First-principles data

Calculations on IrSi2 (Fm-3m) (uniaxially strained by -2.4% along [001]) with r2SCAN yield a N(E) within ~0.2 eV of EF of 0.314 states/eV per atom, an average band velocity magnitude at EF of 8.695 10⁵ m/s, a strain-induced change in total energy of 0.479 meV per atom and a σ_uniaxial (tensile > 0) of -0.804 GPa.
With PBEsol, we obtain for rutile manganous fluoride (remark: doubtful) an isotropic Poisson ratio (VRH) of 0.372 and a polycrystalline longitudinal sound velocity of 5.799 km/s. Measurements on MnF2 (P42/mnm) find a Poisson's ratio of 0.341 (rutile, 300 K, Hill average of single-crystal constants, pulse ultrasonic) and a longitudinal speed of sound of 5.71 km/s (rutile, polycrystal).
Calculations on W6Mo (Fmmm) (uniaxially strained by +1.5% along [010]) with EAM (force field) yield a strain-induced change in total energy of 4.347 meV per atom and a σ_uniaxial (tensile > 0) of 5.870 GPa.
Calculations on Mn2ZnAl (P4/mmm) with PBEsol yield a N(E) within ~0.2 eV of EF of 0.684 states/eV per atom, an average band velocity magnitude at EF of 3.711 10⁵ m/s, a spin polarization P close to the Fermi level of -46.77 % and a maximum spin magnetic moment on a single atom of 2.456 Bohr magnetons.
With PBEsol, we obtain for B20 cobalt monosilicide (P213) a modulus of rigidity (Hill average) of 128.0 GPa, an aggregate Young's modulus Y (VRH) of 326.4 GPa, an elastic constant C11 of 407.2 GPa, an elastic constant C12 of 158.6 GPa, an elastic constant C44 of 130.6 GPa and an isotropic Poisson ratio (VRH) of 0.275. Measurements on it find a C11 of 345.3 GPa (single crystal, 300 K), a C12 of 133.2 GPa (single crystal, 6.5 K, sound velocities) and a C44 of 115.9 GPa (single crystal, 300 K).
Calculations on wurtzite magnesium telluride (P63mc) ((11-20) biaxial strain, ε∥ = +2%, ε⊥ = 0) with PBEsol yield a lowest optical phonon frequency at Γ (imaginary shown as negative) of 39.17 cm^-1 and an average electronic part of the relative permittivity of 5.569.
Calculations on phenacite-type trigermanium tetranitride with PBEsol yield a volume per atom of 12 Å³ per atom.
With BLYP+D3, we obtain for sinoite (disilicon dinitride oxide) (uniaxially strained by +1% along [100]) an electron band mass of 0.53 m_e.
Calculations on CuCrSnS4 (Imma) (+1.5% [100]/[001] shear strain) with PBEsol+U yield a magnetization M of 0.0 μB per atom.
Calculations on LuAlO3 (P63/mmc) with SCAN yield a calculated direct band gap of 4.511 eV.
With PBEsol, we obtain for monoclinic ZrO2 (P21/c) (+1.5% uniaxial strain along [010], other dimensions held) a strain-induced change in total energy of 3.156 meV per atom and a σ_uniaxial (tensile > 0) of 5.722 GPa.
Calculations on HfTiGeSi3 (C2) (uniaxially strained by -1% along [100]) with PBEsol yield a d_max from Ge to its first coordination shell of 3.315 Å and an average transverse strain of 0.174 %.
Calculations on RhCo (R-3m) with PBE yield a N(E) within ~0.2 eV of EF of 1.413 states/eV per atom, an average band velocity magnitude at EF of 3.516 10⁵ m/s, a spin polarization P close to the Fermi level of -38.47 %, a maximum spin magnetic moment on a single atom of 1.998 Bohr magnetons and a relative energy vs. the P-3m1 polymorph of -1.73 meV per atom.
Calculations on Rh3Pb2Te2 (R-3m) with r2SCAN yield a bulk modulus of 79 GPa.
Calculations on SnGeSi2O8 (P2/m) (+1.5% biaxial strain in the (001) plane, other dimensions held) with PBEsol yield an electron band mass of 0.27 m_e.
With WC, we obtain for In3GaP2As2 (Cm) a calculated VBM–CBM gap of 0.0 eV.
With LAK, we obtain for ordered Si0.5Ge0.5O2 (Pnc2) an electron band mass of 0.33 m_e.
Calculations on hunchunite (Au2Pb) with PBEsol yield a mass per unit volume of 15.88 g cm⁻³, an average nearest-neighbor distance of 2.973 Å, an a of 7.952 Å and a mean Pb-site bond distance (CN = 16) of 3.334 Å. Measurements on it find a = 7.93 Å (cF24).
With PBEsol, we obtain for TiSi2C3 (P63mc) a heat of formation of -0.1 eV per atom.
Calculations on Y2ZrSiO7 (Cm) with r2SCAN yield a mass per unit volume of 4.226 g cm⁻³, an average nearest-neighbor distance of 1.855 Å, an a of 6.843 Å, a unit-cell edge length b of 9.218 Å, a cell length c of 5.193 Å and an interaxial angle β in the conventional cell of 101.1 deg.
Calculations on Ga4Sb3P (P-43m) (+1% biaxial strain in the (001) plane) with r2SCAN (remark: doubtful: the gap is so narrow that the bands may be crossed or inverted) yield a calculated direct band gap of 0.391 eV.
With PBE, we obtain for fcc iridium a mass per unit volume of 22.00 g cm⁻³, an average nearest-neighbor distance of 2.738 Å, an a of 3.872 Å and a mean Ir-site bond distance (CN = 12) of 2.738 Å. When it is measured, the density is 22.65 g/cm³ (native iridium) and a = 3.839 Å (fcc, synthetic).
With PBE, we obtain for filled skutterudite LaRu4P12 a volume per atom of 16 Å³ per atom.
Calculations on Ga7N2As5 (R3m) with LDA yield a heat of formation of -0.2 eV per atom.